DFT results

PET-MAD-S 1.6 (machine-learned potential) gives a neutral vacant S site (next to 3 W) in WNbS4 (space group P-6m2, #187) (24-atom supercell, referenced to the pure elements) (remark: doubtful: it includes the strain energy of another functional's geometry) a formation energy of 3.77 eV.
PBE0@PBE gives SnHfO4 (space group I41md) a calculated band gap of 4.83 eV.
GGA-PBEsol gives the (10-10) surface of wurtzite CdTe (space group P63mc) (7.9 Å film) a VBM depth below vacuum of 5.30 eV. In the lab, CdTe (F-43m) shows an ionisation energy of 5.9 eV (photoemission threshold).
DFT-LDA predicts that a (001) film of VSi2 (about 10 Å thick, with Nb for the outermost V) has a mean NN distance of 2.472 Å, a z_max − z_min of the atomic positions of 8.461 Å and a separation between a replacement atom and the closest atom in the rest of the thin film of 2.519 Å.
PET-MAD-S 1.6 (machine-learned potential) gives the (100) surface of TiMo (space group Cmmm) (9.4 Å film) a specific surface energy of 2.70 J m⁻².
PET-OMAD-S (machine-learned potential) gives a NbTaHfC3(010) slab (space group Imm2, #44) (9.0 Å thin film) a specific surface energy of 1.68 J m⁻².
MACE-MPA-0 (machine-learned potential) predicts that LiGaO2 (lithium metagallate) (space group P4/mmm, #123) has a V/N of 8.7 A^3/atom. In experiments on LiGaO2 (Pna21), the volume is 10.75 Å³/atom (diffraction).
PBE+D3(BJ) gives a 2D slab of 1T-Nb2CS2 (3 ML) a cleavage energy E_cl of 0.59 J m⁻².
HSE predicts that a Si3GeSn2(100) slab (space group Imm2, #44) (H-terminated 8.3 Å slab) has a VBM depth below vacuum of 4.84 eV.
GGA-PBEsol predicts that substitutional N on the O site in Sr6SiGeO2 (space group Imm2, #44) (with 12.5% nitrogen) has a unit-cell parameter a of 7.077 Å, a b-axis length of 10.02 Å, a c lattice constant of 7.106 Å, a mean dopant–neighbour distance over the 6 closest atoms of 2.503 Å and a volumetric strain based on volume per atom of 0.476 %.
SevenNet-l3i5 (machine-learned potential) predicts that a neutral vacant Ir site (6-fold site) in Ir7Sc4Si6 (space group Im-3m, #229) (34-atom supercell, referenced to the pure elements) has a formation energy of 2.64 eV.
HSE06@PBE predicts that a SnSiO4(001) slab (space group P2_1, #4) (9.4 Å thin film) has an E_vac − E_CBM of 5.27 eV.
GGA-PBEsol gives a rock-salt baria(110) slab (11.7 Å thin film) an E_vac − E_CBM of 1.04 eV. As measured, BaO (Fm-3m) has an electron affinity of 0.57 eV (powder, quoted from Tsou and Hensley).
LAK gives Cu substituting for Ir in Ru5Ir (space group R32) (1 in 4) (remark: doubtful: it includes the strain energy of another functional's geometry) a substitution energy of 1.21 eV.
AM05 predicts that the (11-20) surface of ZrMoCN (space group P3m1) (9.0 Å film) has a mean density of states in a window of roughly ±0.2 eV centred on E_F of 0.475 states/eV per atom.
GLLB-SC predicts that a 2D slab of orthorhombic thallous fluoride (space group Pbcm, #57) (3 ML) has a calculated direct band gap of 5.528 eV.
GGA-PBEsol predicts that Rb2KNaS6 (space group Cm) has a bulk modulus of 19 GPa.
r2SCAN+rVV10 gives a 2D slab of PbI2 (lead diiodide) (space group P6_3mc, #186) (4 ML) a VBM depth below vacuum of 6.40 eV.
GGA-PBE predicts that a Mo3W2Nb(010) slab (space group Amm2, #38) (6.8 Å thin film) has a mean NN distance of 2.707 Å, a slab thickness between the outermost nuclei of 4.519 Å and a shortest nearest-neighbor distance of 2.676 Å.
GGA-PBE gives a neutral Se antisite on the Hf site in a sheet of TiZrHfSe6 (36 atoms per supercell) a calculated largest E_g near the Fermi energy of 0.393 eV and a calculated energy of the lowest unoccupied state relative to the highest occupied state of 0.393 eV.
GGA-PBEsol gives a NbVN2(11-20) slab (space group P-6m2, #187) (7.1 Å thin film) (remark: doubtful) a maximum spin magnetic moment on a single atom of 0.667 μB.
GGA-PBE gives a MoWTa(100) slab (space group I4mm, #107) (9.5 Å thin film) a vacuum work function of 3.52 eV.
PBE+D3(BJ) predicts that NbMoSe4 (space group Pmmn) (remark: doubtful) has a mean density of states in a window of roughly ±0.4 eV centred on E_F of 0.492 states/eV per atom.
PBE+D3(BJ) gives a 2D slab of W2S3Se (space group Cm, #8) (thickness 1 layer) (remark: doubtful) an E_vac − E_CBM of 3.46 eV.
DFT-LDA gives a zinc-blende boron nitride(110) slab (12.8 Å thin film) a specific surface energy of 3.48 J m⁻².
GGA-PBEsol gives a neutral C interstitial in TaNbCN (space group R3m) (28-atom cell, from the pure elements) a formation energy of 4.39 eV.
HSE06@PBE predicts that Mg2ZnO3 (space group P2/m) has a calculated largest E_g near the Fermi energy of 4.811 eV and a calculated energy of the lowest unoccupied state relative to the highest occupied state of 4.811 eV.
r²SCAN gives a neutral As-on-W antisite in TaWAs4 (space group Cm) (36-atom cell, from the pure elements) (remark: doubtful: it includes the strain energy of another functional's geometry) a formation energy of 1.77 eV.
LAK predicts that NbV3O10 (space group Pm) (remark: doubtful: it includes the strain energy of another functional's geometry) has a formation energy per atom of -2.52 eV per atom.
revPBE+D3(BJ) gives Al7Ga (space group Cmmm, #65) a mean density of states in a window of roughly ±0.4 eV centred on E_F of 0.383 states/eV per atom.
PBE+D3(BJ) predicts that a neutral P antisite on the Ga site (site 1 of 2) in AlGa2In2P5 (space group Cm, #8) (30-atom supercell, referenced to the pure elements) (remark: doubtful: it includes the strain energy of another functional's geometry) has a formation energy of 2.59 eV.
GGA-PBE gives the (100) surface of nisbite (nickel diantimonide) (13.1 Å thin film) a mean density of states in a window of roughly ±0.2 eV centred on E_F of 0.412 states/eV per atom.